Computed values

Calculations on Dy2Fe11Co6C3 (R-3m, no. 166) with PBE yield a unit-cell parameter a of 8.580 Å and a cell length c of 12.36 Å.
Calculations on Ca2TiZrO6 (P4/mmm, no. 123) with LDA+U (remark: doubtful) yield a hole effective mass (harmonic mean over directions) of 1.256 mₑ.
When NbC (Fm-3m) is measured, the volume is 11.16 Å³/atom (diffraction). Calculations on rock-salt niobium carbide with PBEsol yield an average volume per atom of 11.0 Å³/atom.
In experiments on unstrained TiSi (Pnma), the band gap is 0 eV (metallic, no gap). Calculations on titanium monosilicide (TiSi) (Cmmm, no. 65) (uniaxial strain ∥ [001]: -2.4%) with LDA yield a calculated bandgap energy of 0.00 eV.
Measurements on LiMnO2 (Pmmn) find an ordered moment of 3.69 μB (for Mn, at 11 K, by neutron diffraction, on a powder). Calculations on lithium manganese(III) oxide (LiMnO2) (P2/c, no. 13) with TPSS yield a maximum site-projected spin moment of 3.121 μB.
Calculations on CaF2-type cobalt disilicide (uniaxial strain ∥ [111]: +2.4%, transverse dimensions constant) with CHGNet 0.3.0 (machine-learned potential) yield a strain-induced change in total energy of 4.433 meV per atom and a uniaxial stress (tension positive) of 5.320 GPa.
Calculations on a sheet of CuClBr with PBEsol yield an average distance from each atom to its closest neighbor of 2.443 Å, a thickness excluding van der Waals radii of 2.764 Å, a unit-cell parameter a of 3.536 Å and an avg. NN distance at the Cu site (6 neighbors) of 2.468 Å.
With r2SCAN+rVV10, we obtain for GaAlAs2 (P3m1, no. 156) (+0.75% (0001) biaxial strain) a calculated lowest direct band-gap energy E_dir of 1.159 eV.
With PBE, we obtain for Pb2SnSe3 (P-3m1, no. 164) (external pressure of 2 GPa) (remark: without LO-TO splitting) an ω_max(Γ) of 155 cm-1.
With PBE+D3(BJ), we obtain for Sn2ZrS6 (P-3m1) an electron band mass of 0.65 mₑ.
With revPBE, we obtain for zinc-blende tin carbide (F-43m, no. 216) a calculated lowest direct band-gap energy E_dir of 0.815 eV.
Calculations on ScCu2 (I4/mmm, no. 139) with PBE yield a formation energy of -0.27 eV atom⁻¹.
With PBE, we obtain for AgCu4CoSn2 (R3m, no. 160) a DOS near E_F (about ±0.2 eV) of 0.470 states/eV per atom.
In the lab, Co (P63/mmc) shows a saturation moment per atom of 1.7 μB (bulk). With LDA, we obtain for hcp cobalt (P63/mmc, no. 194) a net magnetic moment μ of 1.52 μB/atom.
When unstrained InN (P63mc) is measured, a = 3.533, c = 5.693 Å (300 K) and the density is 6.81 g/cm³ (298 K). Calculations on wurtzite indium nitride (P63mc, no. 186) (-0.75% (0001) biaxial strain) with PBEsol yield a unit-cell parameter a of 3.505 Å, a cell length c of 5.737 Å, a mass density of 7.011 g/cc, an average distance from each atom to its closest neighbor of 2.145 Å, a smallest first-neighbour distance of nitrogen of 2.145 Å and a distance from nitrogen to the furthest atom in its first coordination sphere of 2.157 Å.
With r²SCAN, we obtain for VMn2Sn (Fm-3m, no. 225) (remark: doubtful) an incompressibility of 98 GPa.
With PBEsol, we obtain for FeIr (R-3m, no. 166) ((0001) biaxial strain, ε_∥ = +3%, ε_⊥ = 0) (remark: doubtful: the average over energy may be far from the value at the Fermi level itself, and can even change the other way) a DOS near E_F (about ±0.4 eV) of 0.958 states/eV per atom.
Calculations on antiperovskite Ca3SnO with HSE06 yield a calculated bandgap energy of 0.31 eV.
With GFN1-xTB (tight binding), we obtain for Ga2PAs (P-4m2, no. 115) (sheared by +2.25% between the [110] and [001] axes) a strain-induced change in total energy of 1.530 meV per atom and a τ_shear of 0.956 GPa.
With r²SCAN, we obtain for an ultrathin sheet of WSSe (strained -1.6% along both in-plane axes) a strain-induced change in total energy of 8.969 meV per atom and an average in-plane stress σ_2D (+ tensile, − compressive) of -2.962 N/m.
Calculations on TaMo2 (Fmmm) (+1.5% biaxial strain in the (001) plane) with r²SCAN yield a DOS near E_F (about ±0.2 eV) of 0.512 states/eV per atom.
With GLLB-SC, we obtain for Ge3Si3N8 (P31c) (+3% biaxial strain in the (0001) plane, other dimensions held) an electron band mass of 0.35 mₑ.
With PBE0@PBE, we obtain for a sheet of WSe2 an ionization energy of 5.64 eV.
With WC, we obtain for rubidium cadmium fluoride (RbCdF3) (Pm-3m, no. 221) (-2.25% (110) biaxial strain) an average volume per atom of 16.8 Å³/atom.